1. AuPt (P4/mmm, #123), (1 1 0) surface, 10.1 Å thick: DFT (PBEsol) (remark: doubtful: the k-mesh, or the interpolation on it, may be too coarse) near-Fermi-level density of states (DOS, window half-width ≈ 0.2 eV) 0.932 states/eV per atom
2. Al2Ni (Immm, #71), (0 0 1) surface, 4.0 Å thick: r2SCAN meta-GGA (remark: doubtful: it includes the strain energy of another functional's geometry) surface energy γ 1.73 J/m2
3. ReMoS4, neutral sulfur vacancy (V_S) (next to 1 Mo and 2 Re) in a sheet, calculated in a cell of 36 atoms: DFT-LDA (remark: doubtful) work function Φ 4.56 eV
4. In2GaAs3 (I-4m2), (100) surface, 4.2 Å film: PBE+D3(BJ) electron affinity (EA) 3.87 eV
5. MgCd2S3 (Pmn21), (100) surface, 4.1 Å film: WC ionization potential 6.30 eV
6. In2Sc3N5 (C2/m, #12), (1 1 0) surface, 9.1 Å thick: PBE0+D3(BJ) calculated smallest direct gap 2.312 eV
7. Al2CoCu (P4/mmm, #123), neutral copper-on-aluminum antisite defect (Cu_Al), calculated in a cell of 32 atoms: DFT-LDA average nearest-neighbor outward relaxation at the defect site -0.009 Å, largest host-atom relaxation distance 0.055 Å
8. ZrTiO4 (Pmmm): DFT (PBE) formation enthalpy -3.17 eV/atom [observed: ZrTiO4 (alloy, Pbcn): formation enthalpy -2024 kJ/mol (298.15 K, oxide-melt solution calorimetry)]
9. Co5Ru (C2/m, #12), (1 0 0) surface, 18.3 Å thick: r2SCAN meta-GGA (remark: doubtful) work function Φ 5.14 eV
10. Hg2CdMg2S2Te3 (Cm, #8), (0 1 0) surface, 8.7 Å thick: PET-OMat-S (machine-learned potential) surface energy γ 0.20 J/m2
11. PtRu11 (Pmm2, #25), iron incorporated on the ruthenium sublattice (Fe_Ru) (site 1 of 7), x_Fe = 9.09%: DFT (PBE) near-Fermi-level density of states (DOS, window half-width ≈ 0.4 eV) 0.946 states/eV per atom, near-E_F spin polarization 3.19 %, net magnetic moment of the simulation cell (spin only) 1.993 μB, largest atomic spin magnetic moment 2.284 μB
12. NbTaP2 (Cm, #8): PET-OMat-S (machine-learned potential) (remark: without LO-TO splitting) highest-frequency Γ mode without LO–TO splitting 417 cm^-1